First-principles data

PBE+D3(BJ) run on zincblende GaSb, (110) slab, 8.8 Å thick finished: calculated minimum vertical band gap = 0.857 eV; vs expt.: bulk GaSb (zincblende, F-43m): band gap 0.81 eV (4 K)
DFT-HSE06 run on TiSiC2 (P3m1) finished: calculated minimum vertical band gap = 1.690 eV
HSE06@PBE run on α-PbF2, (010) slab, 5.8 Å thick finished: calculated minimum vertical band gap = 5.668 eV; vs expt.: bulk PbF2 (cubic, Fm-3m): band gap 5.0 eV
DFT-HSE06 run on WMo3S8 (Cm), sheet, 1 layer finished: calculated minimum vertical band gap = 2.402 eV
r2SCAN+rVV10 run on tetradymite-type Bi2Se2Te finished: calculated minimum vertical band gap = 0.778 eV; vs expt.: Bi2Se2Te (alloy, R-3m): band gap 0.25 eV (ARPES at 10-80 K)
PBE+D3(BJ) run on rhombohedral ordered In0.5Al0.5P0.5As0.5 (No. 160) finished: calculated minimum vertical band gap = 1.388 eV
HSE06@PBE run on monoclinic ordered W0.5Mo0.5S1.25Se0.75 (No. 8), 2D sheet, 1-layer finished: calculated minimum vertical band gap = 2.300 eV
PBE0@PBE run on monoclinic ordered W0.5Mo0.5O3 (No. 6), 2D sheet, 1-layer finished: calculated minimum vertical band gap = 4.448 eV
GLLB-SC run on orthorhombic ScGaAlN3 (No. 44) finished: calculated minimum vertical band gap = 3.593 eV
DFT (LDA) run on Si3H, sheet, with F for the outermost H finished: calculated minimum vertical band gap = 0.890 eV
DFT (LDA) run on orthorhombic Sc2SnO5 (No. 63) finished: calculated minimum vertical band gap = 3.547 eV
HSE06@PBE run on orthorhombic ordered In0.5Ga0.5P0.5As0.5 (No. 31), (100) slab, 8.3 Å thick finished: calculated minimum vertical band gap = 1.821 eV
DFT-HSE06 run on 1T-HfSe2 finished: calculated minimum vertical band gap = 2.151 eV; vs expt.: smallest direct gap 2.02 eV (1T, reflectivity)
HSEsol run on YbTe, thin film exposing the (001) face, ≈12-Å-thick layer finished: calculated minimum vertical band gap = 1.032 eV
LDA (VWN) run on orthorhombic ordered Sn0.5Ge0.5Se (No. 26) finished: calculated minimum vertical band gap = 0.841 eV
DFT-PBEsol run on orthorhombic Cd3S2Se (No. 44), (010) slab, 18.8 Å thick finished: calculated minimum vertical band gap = 1.054 eV